We ran r²SCAN+rVV10 on CaHgSn in No. 186 and found that its D_calc is 7.70 g cm⁻³, its energy above the lowest-energy combination of other phases is -49 meV atom⁻¹, its cohesive energy E_c is 2.77 eV/atom and its electronic DOS g(E_F) is 0.11 per eV per atom.

We ran perturbation theory (r²SCAN) on MgCd2O3 in No. 164 (temperature: 300, bands: hse06, carriers: holes, doping: 19) and found that its AMSET input high-frequency relative permittivity is 4.7.

When Th5Cu6 in No. 65 is calculated with r2SCAN, the D_calc is 10.70 g cm⁻³, the energy above the lowest-energy combination of other phases is 16 meV atom⁻¹, the cohesive energy E_c is 4.96 eV/atom and the electronic DOS g(E_F) is 0.86 per eV per atom.

We ran a symmetry test for piezoelectricity on MgMo2O4 in No. 227 and found that its maximum electromechanical coupling coefficient k_t² is 0.0 %, its maximum longitudinal piezoelectric coefficient d_33 is 0.0 pC/N, its abs(d_33) is 0.0 pC/N, its maximum longitudinal piezoelectric stress coefficient is 0.00 C m⁻², its max. clamped-film piezoelectric constant e31,f is 0.00 C m⁻² and its maximum piezoelectric voltage constant g_33 is 0.0 mV m/N.

We ran HSEsol on Na2HgSnS4 in No. 82 and found that its volume per atom is 26.3 Å³/atom.

When CsAu2Sn2 in No. 12 is calculated with r2SCAN, the calculated band gap is 0.00 eV.

We ran r2SCAN on Mn2Ga3 in No. 83 and found that its total magnetic moment per atom is 0.00 μ_B/atom.

We ran Boltzmann equation in the hybrid HSE06 on MgMnGe2O6 in C2/c (remark: without scattering by spins) and found that its ratio of maximum to minimum directional lattice thermal conductivity at 300 K from the Boltzmann transport equation with HSE06 is 1.93, its lattice contribution to the thermal conductivity at 300 K, minimized over direction (Boltzmann equation, HSE06 hybrid functional) is 4.90 W/(m·K) and its Tr(κ_ph)/3 at 300 K at the HSE06 level is 6.62 W/(m·K).

We ran r2SCAN on Cu2BeSnS4 in I-4 (temperature: 300) and found that its lattice thermal conductivity along the c axis at 300 K (BTE, r2SCAN) is 6.99 W/(m·K).

When Ba2SrMoO6 in No. 14 is calculated with r²SCANh, the static dielectric constant κ is 27.6.

We ran r²SCAN+U on BaGa2O(PO4)2 in No. 5 and found that its calculated band gap is 3.88 eV.

When CdSiN2 in No. 33 is calculated with r²SCAN+rVV10, the elastic shear modulus is 96 GPa and the Young's modulus is 248 GPa.

When CuGaS2 (I-42d) is measured, the thermal conductivity is 9.3 W/(m K) (295 K). We ran PBEsol on chalcopyrite copper thiogallate in No. 122 (temperature: 300) and found that its κ_L in the highest-conductivity direction (BTE, PBEsol, 300 K) is 15.69 W/(m·K), its κ_l,avg (300 K, isotopically pure, BTE, PBEsol) is 15.08 W/(m·K), its proportion of heat-carrying phonon scattering caused by 4-phonon interactions at 300 K (Peierls-Boltzmann equation, DFT-PBEsol) is 14.9 %, its PBEsol BTE phonon MFP at 50% thermal conductivity accumulation at 300 K is 255.4 nm, its κ_L along a at 300 K (PBEsol, phonon BTE) is 14.56 W/(m·K) and its lattice thermal conductivity along the b axis at 300 K from the Boltzmann transport equation with PBEsol is 14.56 W/(m·K).

When GeCl in R-3m (temperature: 300, mass of: Cl, mass: 1.0) is calculated with Boltzmann equation in r²SCAN+D4, with Cl's mass set to 1, the κ_l,avg (300 K, BTE, r2SCAN, mass of one element modified) is 5.02 W/(m·K), the largest eigenvalue of κ_lat (r2SCAN, phonon BTE, T = 300 K, one element's mass altered) is 6.85 W/(m·K), the orientationally averaged lattice thermal conductivity κ_l at 300 K with monoisotopic elements and mass substitution on one species (Peierls–Boltzmann equation, r2SCAN) is 5.14 W/(m·K), the r²SCAN BTE mode-averaged phonon linewidth normalized by frequency at 300 K with mass substitution on one element is 7.30 %, the off-diagonal share of the phonon thermal conductivity at 300 K from r2SCAN Boltzmann transport with one atomic species assigned a different mass is 6.00 % and the relative weight of four-phonon processes in the scattering of heat-conducting phonons at 300 K after changing the mass of one atomic species (r2SCAN Boltzmann transport) is 30.0 %.

We ran MPB, on r²SCAN+rVV10 with the gap of HSE06 on ordered InTe0.75S0.25 in No. 186 (gap: HSE06, wavelength: 2000, height: 310) and found that its minimum pitch between two waveguides at 2000 nm is 1542 nm.

When spinel zinc gallium oxide in No. 227 is calculated with r²SCANh, the calculated band gap is 4.22 eV.

We ran r2SCAN on Cu2HfGa in No. 194 and found that its current spin polarization (I_maj − I_min)/(I_maj + I_min) is 0.00 %, its lowest plasma frequency ω_p along any direction is 3.76 eV, its intraband plasma frequency maximised over crystal directions is 4.11 eV, its ρ_0λ is 16.0 10⁻¹⁶ Ω m², its best-axis ρλ product is 14.6 10⁻¹⁶ Ω m² and its resistivity–mean free path product along the least favorable axis is 16.9 10⁻¹⁶ Ω m².

When NiAs-type CuSn in No. 194 is calculated with a learned potential, the minimum ΔE_swap for one atom pair (MLIP energies and geometries, no DFT relaxation) is 2.03 eV and the lowest alternative site-ordering energy with the crystal as zero, by MLIP on cells optimised with the MLIP and not DFT (smallest cells, or any cell when clearly below zero) is 186 meV atom⁻¹.

When Y2V3O9 in P21 is calculated with r²SCAN+U, the total magnetic moment per atom is 0.21 μ_B/atom.

When bismuth diselenide (BiSe2) in No. 12 (start: r²SCAN, carriers: electrons) is calculated with G0W0 from r²SCAN, the G0W0 electron effective mass along the lightest direction is 0.11 m_e, the G₀W₀ conduction-band effective mass in the heavy-mass direction is 0.65 m_e, the assured electron density-of-states effective mass (G0W0) is 0.25 m_e, the G0W0 Fermi surface complexity factor for electrons is 1.2 and the assured electron complexity factor (G0W0) is 1.2.

We ran Boltzmann equation in r²SCAN+rVV10 on ilmenite-type zinc metatitanate in No. 148 and found that its off-diagonal fraction κ_OD/κ_L at 300 K (BTE, r2SCAN) is 7.79 %, its highest-to-lowest directional ratio of lattice thermal conductivity κ_l at 300 K obtained by solving the BTE with r2SCAN force constants is 1.19, its smallest eigenvalue of the κ_L tensor at 300 K (r2SCAN-BTE) is 6.05 W/(m·K), its average phonon linewidth-to-frequency ratio at 300 K from the Boltzmann transport equation with r2SCAN is 2.93 % and its direction-averaged lattice thermal conductivity κ_L at 300 K from dispersion-corrected r2SCAN is 6.8 W/(m·K).

When Li2CoGeO4 in No. 7 is calculated with r²SCAN+U, the E_form is -1.99 eV/atom.

When Mo2CoB2 in No. 71 is calculated with r2SCAN, the E_form is -0.46 eV/atom.

We ran vdW-DF3-opt2 on ordered Ta0.25Nb0.75Te2 in No. 10 and found that its total magnetic moment per atom is 0.00 μ_B/atom.